First-principles data

Ca4PrO(BO3)3 [No. 8] | revPBE | cell length a 8.276 Å | b 16.316 Å | lattice parameter c 3.678 Å | β 101.51 deg; vs experiment: a = 8.135, b = 16.067, c = 3.602 Å (295 K, powder XRD, on the paper's own axes)
wurtzite CdSe | HSE06 | cell volume per atom 29.0 Å³ per atom; vs experiment: volume = 28.05 Å³/atom (diffraction)